First-principles data

AuIn2 [Fm-3m], -1.5% uniaxial strain along [111] by DFT (PBEsol) => D(E) averaged from about 0.2 eV below to about 0.2 eV above EF 0.344 states/eV per atom, average electron speed at the Fermi level 11.43 10⁵ m/s, E_strain 0.740 meV atom⁻¹, σ (uniaxial, tension positive) -0.929 GPa
Ru2In3Pb [Fmmm] by DFT (PBEsol) => cell volume per atom 21.3 Å3/atom
2H delafossite AgAlO2, -1.2% biaxial strain in the (11-20) plane by DFT (r2SCAN) => onset of the high-absorption region (α ≥ 10/μm) 3.351 eV, reflectance at 589 nm 17.52 %, 589 nm refractive index 2.440, extinction coefficient at 589 nm 0.000, 193 nm refractive index 0.936, extinction coefficient at 193 nm 1.296
C24H18NPS [P-1] by HSE06+D3(BJ) => computed smallest direct gap 3.728 eV, hole effective mass (harmonic mean over directions) 4.442 m_e
TiFe3Al2 [P4/mmm] by DFT (r2SCAN) (remark: doubtful) => cell volume per atom 12.2 Å3/atom
Ba2Sc2O5 [Pbam], at 8 GPa by DFT-LDA => computed band gap 2.78 eV
Sr2Zn3Ga4Pb [P-4m2], +0.8% uniaxial strain along [110] by DFT (r2SCAN) => unit cell dimension a 4.454 Å, unit cell dimension c 11.07 Å, crystallographic density Dx 6.484 g/cm³, mean nearest-neighbour distance 2.750 Å, shortest center-to-vertex distance in the Sr coordination polyhedron 3.368 Å, longest Sr bond length in the first coordination shell 3.986 Å
WSBr4 [P-1], at 2 GPa by r2SCAN+D3(BJ) => cell volume per atom 26.3 Å3/atom; vs experimental value: WSBr4 (P21/c) at ambient pressure: volume 29.21 Å³/atom (diffraction)
Sc3Pd2Sn4 [P-6] by HISS+SOC => computed band gap 0.00 eV
C12H10Cl2HgN2O4 [P-1], at 1.5 GPa by HSE06+D3(BJ) => computed band gap 3.19 eV
Ga2Sb2Se3Te3 [Imm2] by DFT (PBEsol) => D(E) averaged from about 0.2 eV below to about 0.2 eV above EF 0.427 states/eV per atom
NaAgTlAlS4 [I-4], on the lattice of CuAgTlAlS4 by WC => hole effective mass (harmonic mean over directions) 1.192 m_e
Nb2MnIr2NiAl2 [P-4m2] by hybrid DFT (HSE06) => D(E) averaged from about 0.2 eV below to about 0.2 eV above EF 0.396 states/eV per atom
PbTiP2O8 [C2/m] by DFT (PBEsol) (remark: doubtful) => conduction-band effective mass 1.97 m_e
Tl2CrF6 [P-3m1] by AM05 => net spin moment 0.22 Bohr magnetons per atom
BaPbHgO2Cl2 [Cm], on the lattice of BaPbHgO2Br2 by hybrid DFT (HSE06) => conduction-band effective mass 0.80 m_e
TaRh2Al [P4/mmm] by hybrid DFT (HSE06) => enthalpy of formation -1.02 eV/atom
antifluorite Mg2Ge by hybrid DFT (HSE06) => computed band gap 0.55 eV; vs experimental value: band gap 0.74 eV (extrapolated to 0 K)
Sc3Co2Zn [P4/mmm] by DFT-LDA (remark: not the ground state; doubtful) => cell volume per atom 15.1 Å3/atom
Mn6SiGeC2 [I-42m], +2% biaxial strain in the (001) plane by hybrid DFT (HSE06) (remark: doubtful: it relaxed to a cell whose proportions differ from the given one's by over 8%) => net spin moment 2.40 Bohr magnetons per atom
Ni3In2Te2 [C2/m], +1.5% biaxial strain in the (100) plane by DFT (PBEsol) => D(E) averaged from about 0.2 eV below to about 0.2 eV above EF 0.508 states/eV per atom, E_strain 3.002 meV atom⁻¹, mean in-plane stress (negative in compression) 1.700 GPa
Ta2NbSiC4 [P3m1] by PET-OMat-S (machine-learned potential) => B0 193 GPa
Rb2N2F [C2/m] by DFT (PBEsol) => D(E) averaged from about 0.2 eV below to about 0.2 eV above EF 0.477 states/eV per atom
InGaS2Se [Cmc21] by rev-vdW-DF2 => enthalpy of formation -0.67 eV/atom
TaNbW6 [Cmmm] by DFT (PBEsol) => cell volume per atom 16.1 Å3/atom
Co3AsO8 [R-3m] by DFT (r2SCAN) => unit cell dimension a 5.596 Å, unit cell dimension c 13.70 Å, crystallographic density Dx 5.092 g/cm³, mean nearest-neighbour distance 1.850 Å, shortest center-to-vertex distance in the O coordination polyhedron 1.841 Å, longest O bond length in the first coordination shell 1.898 Å
4H-GaSe, -1.2% uniaxial strain along [1-100] by HSE06+D3 => computed band gap 2.02 eV; vs experimental value: GaSe (P63mc): band gap 3.5 eV (film, 1 layer, 77 K, scanning tunnelling spectroscopy)
HfZr2TiN4 [C2] by hybrid DFT (HSE06) => D(E) averaged from about 0.4 eV below to about 0.4 eV above EF 0.288 states/eV per atom
TaNb2VN4 [Pmm2], +1% biaxial strain in the (001) plane by DFT (r2SCAN) => E_strain 4.711 meV atom⁻¹, mean in-plane stress (negative in compression) 7.283 GPa
NbZnGa [P63/mmc] by hybrid DFT (HSE06) => computed band gap 0.00 eV
Nb3W [Immm] by PET-OMat-S (machine-learned potential) => enthalpy of formation -0.01 eV/atom
VWZr2C4 [R-3m] by MACE-MPA-0 (machine-learned potential) (remark: without LO-TO splitting) => maximum zone-center phonon frequency (no LO-TO splitting) 654 cm⁻¹